First-principles data

In experiments on CO2 (Pa-3), the volume is 14.82 Å³/atom (150 K, diffraction). Within rVV10, CO2 (space group Pbcn, no. 60) is found to have a volume of 14.2 Å3/atom.
Li2TlGaSe4 (space group Aem2, no. 39) was studied in PET-OMAD-S (machine-learned potential), where its volume equals 25.0 Å3/atom.
Experiment gives unstrained CeCo3B2 (P6/mmm) a volume of 11.23 Å³/atom (diffraction). Within PET-OMat-S (machine-learned potential), CeCo3B2 (space group P6/mmm, no. 191) ((0001) biaxial strain, ε = +1%) is found to have a volume of 11.2 Å3/atom.
PdNiPtSi2 (space group Pmc21, no. 26) ((100) biaxial strain, ε = +2.4%) was studied in SevenNet-0 (machine-learned potential) (remark: doubtful: it relaxed to a cell whose proportions differ from the given one's by over 8%), where its volume equals 13.8 Å3/atom.
Ti2Cl3Br3 (space group Amm2) (+1.5% biaxial strain in the (010) plane) was studied in rev-vdW-DF2, where its volume equals 26.4 Å3/atom.
Within PBEsol, BaPd2Ga (space group Pmmn) is found to have a volume of 22.9 Å3/atom.
CaRhS3 (space group Cmcm, no. 63) was studied in SevenNet-l3i5 (machine-learned potential) (remark: doubtful: it relaxed to a cell whose proportions differ from the given one's by over 8%), where its volume equals 19.0 Å3/atom.
Cd3SbI3 (space group Pm, no. 6) was studied in r2SCAN, where its volume equals 41.6 Å3/atom.
Within SG4, AgAu2AsTe4 (space group I-42m, no. 121) is found to have a volume of 30.0 Å3/atom.
CdHgSeTe (space group Pmm2, no. 25) was studied in r2SCAN, where its volume equals 32.3 Å3/atom.
Sn4Zn4Se7Te (space group P3m1, no. 156) was studied in r2SCAN, where its volume equals 30.3 Å3/atom.
As measured, unstrained PdSn4 (Ccce) has a volume of 23.55 Å³/atom (diffraction). PdSn4 (space group Ccce, no. 68) ((001) biaxial strain, ε = +2%) was studied in PBEsol, where its volume equals 23.8 Å3/atom.